Simulation summary

Within PBEsol, AgAuIn4 in P-6m2, hexagonal (3:3 superlattice) is found to have a heat of formation of -0.05 eV atom⁻¹.

Within PET-OMat-S (machine-learned potential), Ti4CrWAl2Ga2 in P2/m (2 + 2 superlattice) is found to have a heat of formation of -0.20 eV atom⁻¹.

Within EAM (force field), FePdNi4 in P-3m1, trigonal (1:1 superlattice) is found to have an elastic tensor component C44 of 51.20 GPa, a Hill-averaged Poisson ratio of 0.329, an aggregate compressional wave velocity VP of 4.979 km/s, a shear sound speed (polycrystalline) of 2.512 km/s and a Debye temperature ΘD from the average sound velocity of 367.9 K.

MgHf2In in P4/mmm was studied in PET-OMAD-S (machine-learned potential), where its bulk modulus equals 84 GPa.

YSeS in Pmmn, orthorhombic (2:2 superlattice) was studied in MACE-MPA-0 (machine-learned potential), where its heat of formation equals -1.63 eV atom⁻¹.

TaVMo2Mn2Ge2 in P-4m2, tetragonal (2:2 superlattice) was studied in PET-OMat-S (machine-learned potential), where its heat of formation equals -0.06 eV atom⁻¹.

Within MACE-MPA-0 (machine-learned potential), Mg2Ag3Hg in P-3m1, trigonal is found to have a heat of formation of -0.15 eV atom⁻¹.

Na2Cu2BrClI2 in P3m1 (2 + 2 superlattice) was studied in r²SCAN, where its heat of formation equals -1.06 eV atom⁻¹.

Within HISS, Ta2Zn3Pt3 in Pmc21 (2 + 2 superlattice) is found to have an atomic volume of 15.5 Å³/atom.

Within HSE12, HfZrNi2Si4 in P4mm is found to have a near-Fermi-level density of states (DOS, window half-width ≈ 0.4 eV) of 0.394 states/eV per atom.

Within PBEsol, Zr6CN2 in P-31m is found to have a near-Fermi-level density of states (DOS, window half-width ≈ 0.4 eV) of 0.835 states/eV per atom.

Within PBEsol, BaSrCu2Si4 in Amm2, orthorhombic (1:1 superlattice) is found to have a heat of formation of -0.37 eV atom⁻¹.

Within r2SCAN+SOC, La4Zn2Al in R-3m, rhombohedral is found to have a near-Fermi-level density of states (DOS, window half-width ≈ 0.4 eV) of 1.008 states/eV per atom.

Within HSE06, Ni4AlGaSi2Ge4 in P1 (2 + 2 superlattice) is found to have a near-Fermi-level density of states (DOS, window half-width ≈ 0.4 eV) of 0.180 states/eV per atom.

CuAl4 in C2/m was studied in PET-OMAD-S (machine-learned potential), where its heat of formation equals -0.03 eV atom⁻¹.

V3Mo3Si2 in R-3, rhombohedral (2:2 superlattice) was studied in PBEsol, where its atomic volume equals 13.4 Å³/atom.

Sc4Hf2TlIn in P4/mmm, tetragonal (3:3 superlattice) was studied in HSE06, where its heat of formation equals -0.22 eV atom⁻¹.

La2AgAuIn6 in P4mm, tetragonal (1:1 superlattice) was studied in vdW-DF3-opt1, where its computed bandgap equals 0.00 eV.

B1 PbSe was studied in WC, where its aggregate compressional wave velocity VP equals 3.439 km/s, its shear sound speed (polycrystalline) equals 1.926 km/s and its Debye temperature ΘD from the average sound velocity equals 208.0 K. As measured, it has a longitudinal speed of sound of 3220 m/s (NaCl type), a transverse speed of sound of 1760 m/s (NaCl type) and a Debye temperature of 153 K (rock salt, ceramic, calorimetric, low-temperature heat capacity).

YCoFeGe2 in I-4m2 was studied in PBEsol, where its near-Fermi-level density of states (DOS, window half-width ≈ 0.4 eV) equals 0.716 states/eV per atom.

Within r²SCAN, Ba3SrCa4Sn2Si2 in P1 (2 + 2 superlattice) is found to have an average nearest-neighbor distance around Si (CN = 9) of 3.402 Å.

Within r²SCAN, Rb2SrCaAsP in Pmm2, orthorhombic (1:1 superlattice) is found to have a heat of formation of -0.95 eV atom⁻¹.

RhAuCd4 in P4/mmm was studied in HSE06, where its atomic volume equals 22.5 Å³/atom.

Within r²SCAN, RbBrF in I4/mmm, tetragonal is found to have an effective mass of electrons of 1.26 m₀.